Simulation summary

Compound  Space group  System  Method  Result  measured
LiMgF2  P4/mmm  at 10 GPa  DFT (PBEsol)  lattice constant a 3.842 Å; lattice constant c 3.074 Å; density 2.534 g/cm³; mean distance to the nearest neighbour 2.056 Å; mean distance from the F site to its 2 nearest neighbours 1.921 Å  -
Co$_2$Ni  Cm, no. 8  -  DFT (r2SCAN)  lattice constant a 9.105 Å; lattice constant b 2.457 Å; lattice constant c 5.884 Å; density 9.219 g/cm³; mean distance to the nearest neighbour 2.454 Å; β of the conventional cell 104.9 °  -
Al$_3$GaN$_4$  Pm-3m, no. 221  -  DFT (PBEsol)  lattice constant a 4.098 Å; density 4.988 g/cm³; mean distance to the nearest neighbour 2.049 Å; shortest distance from Al to its first shell of neighbours 2.049 Å; longest distance from Al to its first shell of neighbours 2.049 Å  -
Th$_2$Sb$_2$TeSe  P2$_1$/m, no. 11  under 3 GPa pressure  DFT (r2SCAN)  lattice constant a 8.662 Å; lattice constant b 4.306 Å; lattice constant c 8.873 Å; density 9.174 g/cm³; mean distance to the nearest neighbour 3.091 Å; mean distance from the Te site to its 5 nearest neighbours 3.236 Å  -
RuIrO$_4$  P-42$_1$m, no. 113  -1.5% biaxial strain parallel to (110)  DFT (r2SCAN)  lattice constant a 4.477 Å; lattice constant c 6.201 Å; density 9.548 g/cm³; mean distance to the nearest neighbour 1.939 Å; shortest distance from O to its first shell of neighbours 1.911 Å; longest distance from O to its first shell of neighbours 1.998 Å  -
ThReB$_4$  Cmmm, no. 65  -1% biaxial strain parallel to (001)  DFT (r2SCAN)  lattice constant a 7.404 Å; lattice constant b 9.477 Å; lattice constant c 3.760 Å; density 11.62 g/cm³; mean distance to the nearest neighbour 2.019 Å; shortest distance from Re to its first shell of neighbours 2.342 Å  -
GeBi$_2$S$_2$Te$_2$  I-4m2, no. 119  under 8 GPa pressure  DFT (r2SCAN)  lattice constant a 5.675 Å; lattice constant c 11.49 Å; density 7.269 g/cm³; mean distance to the nearest neighbour 2.789 Å; shortest distance from S to its first shell of neighbours 2.810 Å; longest distance from S to its first shell of neighbours 2.838 Å  -
ScIn$_4$GaN$_6$  C2/m, no. 12  -1.6% biaxial strain parallel to (001)  DFT (PBEsol)  lattice constant a 16.44 Å; lattice constant b 3.169 Å; lattice constant c 5.661 Å; density 7.811 g/cm³; mean distance to the nearest neighbour 2.212 Å; shortest distance from In to its first shell of neighbours 2.253 Å  -
WMo$_3$N$_2$  Imm2, no. 44  +3% biaxial strain parallel to (001)  DFT (PBEsol)  lattice constant a 4.306 Å; lattice constant b 4.334 Å; lattice constant c 7.763 Å; density 11.45 g/cm³; mean distance to the nearest neighbour 2.060 Å; shortest distance from W to its first shell of neighbours 2.051 Å  -
GdRuGa$_3$  Pm-3m, no. 221  -  PBE+U  lattice constant a 6.475 Å  -
Bi$_2$CdS$_4$  I-42d, no. 122  -  DFT (PBE)  lattice constant a 9.569 Å; lattice constant c 8.265 Å; density 5.780 g/cm³; mean distance to the nearest neighbour 2.633 Å; shortest distance from Cd to its first shell of neighbours 2.598 Å; longest distance from Cd to its first shell of neighbours 2.598 Å  -
GeScBiTe$_4$  F222, no. 22  -  DFT (r2SCAN)  lattice constant a 8.585 Å; lattice constant b 8.590 Å; lattice constant c 12.08 Å; density 6.238 g/cm³; mean distance to the nearest neighbour 2.940 Å  -
Mg$_2$Cd$_2$Se$_3$Te  P3m1, no. 156  -  DFT (PBE)  lattice constant a 4.405 Å; lattice constant c 14.31 Å; density 4.405 g/cm³; mean distance to the nearest neighbour 2.651 Å; shortest distance from Te to its first shell of neighbours 2.758 Å; longest distance from Te to its first shell of neighbours 2.858 Å  -
NbAs$_2$  C2/m, no. 12  initial structure: C2/m  DFT (PBEsol)  lattice constant a 9.335 Å; lattice constant b 3.361 Å; lattice constant c 7.769 Å; density 7.592 g/cm³; mean distance to the nearest neighbour 2.597 Å; β of the conventional cell 119.4 °  a = 9.356, b = 3.382, c = 7.797 Å (powder XRD, on the paper's own axes), density 7.41 g/cm³ (monoclinic)
Rb$_3$Co$_2$F$_7$  Fmm2, no. 42  -  PBE+U  lattice constant a 5.941 Å; lattice constant b 22.27 Å; lattice constant c 5.938 Å  -
Ge2SbGaTe5  P3m1  at 2 GPa  rev-vdW-DF2  lattice constant a 4.145 Å; lattice constant c 16.39 Å; density 6.637 g/cm³; mean distance to the nearest neighbour 2.902 Å; shortest distance from Ge to its first shell of neighbours 2.910 Å; longest distance from Ge to its first shell of neighbours 2.952 Å  -